Ca2NiPd in #225, fixed Ca2PtPd cell | DFT-r2SCAN (remark: without LO-TO splitting) | highest optical phonon frequency at Γ: 216 cm⁻¹
In2S2Se in #71 | rev-vdW-DF2 (remark: without LO-TO splitting) | highest optical phonon frequency at Γ: 291 cm⁻¹
ordered Cd0.2Zn0.8Se0.8Te0.2 in #160, external pressure of 1.5 GPa | DFT-r2SCAN (remark: without LO-TO splitting) | highest optical phonon frequency at Γ: 240 cm⁻¹
LuVN2 in #194, fixed LuNbN2 cell | DFT-HSE06 (remark: without LO-TO splitting) | highest optical phonon frequency at Γ: 649 cm⁻¹
Y2AgAuTe in #187, external pressure of 6 GPa | MACE-MPA-0 (machine-learned potential) (remark: without LO-TO splitting) | highest optical phonon frequency at Γ: 202 cm⁻¹
CaMgTl2BrCl5 in P1, at 3 GPa | DFT-PBEsol (remark: without LO-TO splitting) | highest optical phonon frequency at Γ: 336 cm⁻¹
β-HgS, +2% (001) biaxial strain | WC (remark: doubtful: the pseudopotential, basis or grid may have caused an error; without LO-TO splitting) | highest optical phonon frequency at Γ: 212 cm⁻¹; vs experimental value: HgS (F-43m): highest zone-centre phonon 177 cm⁻¹ (film, optical spectra)
GeS2 in #122, ε_biax = +3% in the (001) plane, all other strains zero | PET-OMat-S (machine-learned potential) (remark: without LO-TO splitting) | highest optical phonon frequency at Γ: 374 cm⁻¹
Ni2AuSn2 in #156, external pressure of 9 GPa | DFT-PBEsol (remark: without LO-TO splitting) | highest optical phonon frequency at Γ: 270 cm⁻¹
ordered Na0.5Li0.5BeSb in #164, +1.2% [11-20] uniaxial strain | DFT-HSE06 (remark: without LO-TO splitting) | highest optical phonon frequency at Γ: 497 cm⁻¹
Ge2S3 in #166 | rev-vdW-DF2 (remark: without LO-TO splitting) | highest optical phonon frequency at Γ: 333 cm⁻¹
ordered Mg0.2Zn0.8Se0.2Te0.8 in #44 | DFT-PBEsol (remark: without LO-TO splitting) | highest optical phonon frequency at Γ: 301 cm⁻¹
EuMn2P2 in #164 | DFT-PBEsol (remark: without LO-TO splitting) | highest optical phonon frequency at Γ: 399 cm⁻¹
Y3HfN4 in Cmmm | DFT-PBEsol (remark: without LO-TO splitting) | highest optical phonon frequency at Γ: 590 cm⁻¹
fluorite-type PtAl2 in Fm-3m | HSE12s (remark: without LO-TO splitting) | highest optical phonon frequency at Γ: 297 cm⁻¹
ordered Ga0.6Al0.4P0.2As0.8 in #160, [11-20] axis strained by -2.4%, remaining dimensions unchanged | PET-OMat-S+D3(BJ) (machine-learned potential) (remark: without LO-TO splitting) | highest optical phonon frequency at Γ: 390 cm⁻¹